Ce2BaO4 (space group #62) | r2SCAN+rVV10 (remark: the magnetic order is undecided) | net magnetic moment μ: 0.3 Bohr magnetons per atom
platinum digermanide (space group #58) | DFT-r2SCAN | average energy of a set of vacancies: 1.68 eV
Cu2CaO4 (space group #88) | r2SCAN for the defects, against the other code's G0W0 band edges | p-type doping limit above the G0W0 VBM: 0.06 eV
TmNiSn (space group Pnma), (210) surface, no spin | r2SCAN+rVV10 | γ_surf: 1.6 J/m^2
vanadium pentoxide (space group #62), Zr replacing vanadium | r2SCAN+rVV10, against HSE06's band edges | donor CTL below the CB minimum: 1.70 eV | acceptor transition level relative to the valence band maximum: 1.86 eV | depth of the deepest CTL from the closest band edge: 1.70 eV
PdK2As2 (space group #63), (110) surface | RPBE (remark: relaxed again to a volume 14% larger than its try's) | DFT (RPBE) adsorption energy for O*: 0.60 eV | adsorption energy of CO calculated with the RPBE functional: -0.16 eV | difference in adsorption energy (O minus CO) calculated with the RPBE functional: 0.76 eV
Pd3Co2 (space group #166) | DFT-r2SCAN | largest site-resolved magnetic moment: 2.21 μ_B | μ_0M: 0.86 T | Fermi-level spin polarization magnitude: 77 % | energy by which FM order is favored over the best competing order: 10 meV per magnetic atom
Mo3Cr3C (space group Fd-3m) | DFT-PBEsol | modulus of rigidity (G): 106 GPa | Young's modulus E: 283 GPa
AgCu2Ca2 (space group #65) | DFT-r2SCAN | D_calc: 4.86 g cm⁻³ | energy relative to competing phases: 38 meV per atom | cohesive energy (E_coh): 3.12 eV per atom | DOS at the Fermi level: 0.41 per eV per atom
PtZr3C (space group #62), (001) surface | r2SCAN+rVV10 | γ_surf: 2.4 J/m^2
CaBa2SeO6 (space group #225), pH: 7 | a Pourbaix diagram (r2SCAN, with tabulated energies of ions and oxides) | Pourbaix decomposition energy at pH 7 and 1.23 V: 0.37 eV per atom | dissolved plus gaseous atom fraction on an O- and H-free basis (pH = 7, E = 1.23 V): 100 % | volume ratio of oxygen-containing solid products to the parent phase at pH 7 and 1.23 V: 0.0
rock salt zirconium monoxide (space group #225) | DFT-r2SCAN | net magnetic moment μ: 0.0 Bohr magnetons per atom
chromium gallium carbide MAX phase | DFT-PBEsol | E_form: -0.2 eV per atom
NbTlOI4 (space group #5) | r2SCAN+rVV10 | net magnetic moment μ: 0.0 Bohr magnetons per atom
Ca4SiN4 (space group #14) | DFT-r2SCAN | D_calc: 3.04 g cm⁻³ | energy relative to competing phases: -8 meV per atom | cohesive energy (E_coh): 4.83 eV per atom
Ta3Sm2O8S2 (space group #55) | DFT-r2SCAN | D_calc: 8.02 g cm⁻³ | energy relative to competing phases: 8 meV per atom
Ge3Se4 (space group #19) | r2SCAN+rVV10 | net magnetic moment μ: 0.0 Bohr magnetons per atom
Sn3Cu8AsS12 (space group #1), (12-1) surface | DFT-r2SCAN | γ_surf: 0.3 J/m^2
Pd7Li (space group #225), (111) surface | RPBE | DFT (RPBE) adsorption energy for H*: -0.55 eV | DFT (RPBE) adsorption energy for S*: -1.65 eV | RPBE adsorption energy of H relative to that of S: 1.10 eV
Nb3Ti (space group #123) | DFT-r2SCAN | modulus of rigidity (G): 33 GPa | Young's modulus E: 93 GPa [lab value: Ti0.25Nb0.75 (alloy, Im-3m): Young's modulus = 104 GPa (298 K, dynamic impact)]
Ca2PN3 (space group #64) | a calculation of effective masses (r2SCAN on HSE06's structure, without spin-orbit coupling) | absolute CBM offset between spin channels: 0.00 eV | energy separation to the next conduction band at the CBM: 0.21 eV | closest approach in energy of the top valence band to the next lower band around the VBM: 0.03 eV | minimum eigenvalue of the hole effective-mass tensor: 0.42 mₑ | largest principal effective mass of holes: 9.98 mₑ | depth of the highest opposite-spin valence state below the valence band maximum: 0.00 eV
Zr8C3N4 (space group #12), isolated Pb impurity | DFT-PBEsol | solution energy of Pb: 5.35 eV | solution energy of Pb referenced to its chemical potential at saturation: 5.83 eV | relaxation volume of the Pb solute: 7.2 Å3
zinc blende ZnTe | DFT-HSE06 | calculated minimum direct band gap: 2.32 eV | calculated band gap including spin-orbit coupling: 2.02 eV [lab value: band gap = 2.25 eV (cubic, 300 K), band gap = 2.3 eV (bulk)]
CdHg2MgTe4 (space group #121) | HSE06+D3 | net magnetic moment μ: 0.0 Bohr magnetons per atom
Cd5HgO6 (space group #12), F interstitial defect | DFT-r2SCAN | relaxation volume Ω_rel of an interstitial fluorine atom: 24.7 Å3 | M_tot(host cell + one F atom) − M_tot(host cell): 1 μ_B
thallium (space group #194), treated as non-magnetic | r2SCAN+rVV10 | E_form: 0.0 eV per atom
IrCaF6 (space group #148) | DFT-r2SCAN (remark: the magnetic order is undecided) | net magnetic moment μ: 0.1 Bohr magnetons per atom
Sc3YO6 (space group #11), Ti replacing Sc | the study of a defect (r2SCAN, against HSE06's band edges, with one trapped carrier's self-interaction removed) | defect formation energy E_f (E_F at midgap, most favorable chemical potentials): -1.22 eV
Hf5Te (space group #12), (201) surface | DFT-r2SCAN | E_vac − E_F: 3.6 eV
Ni12Y2P7 (space group #174), (12-31) surface, treated as non-magnetic | DFT-r2SCAN | γ_surf: 1.4 J/m^2
LaGeBi (space group #63), (150) surface | DFT-r2SCAN | γ_surf: 0.8 J/m^2
MnMg2F6 (space group #162) | r2SCAN+rVV10 | B_0: 99 GPa